AlOV2 in P63/mmc by r²SCAN → atomic volume 11.3 Å³/atom
CaGe4Ir4Sr in Cmmm by HISS → atomic volume 18.1 Å³/atom
GaNb3 in Pmmn by r²SCAN → atomic volume 17.3 Å³/atom; vs lab value: GaNb3 (Pm-3n): volume = 17.21 Å³/atom (diffraction)
AgAlS2 in P3m1, -3% biaxial strain in the (0001) plane by r²SCAN → atomic volume 17.5 Å³/atom; vs lab value: unstrained AgAlS2 (P3m1): volume = 18.14 Å³/atom (diffraction)
AgCuHgS4Sn in I-4 by AM05 → atomic volume 22.5 Å³/atom
CoRu5Ta2 in I4/mmm by MACE-MPA-0 (machine-learned potential) → atomic volume 14.5 Å³/atom
CuHfZr in P4/mmm by r²SCAN → atomic volume 18.9 Å³/atom
GaHg2LiTe4 in I-42m by HSE06 → atomic volume 32.6 Å³/atom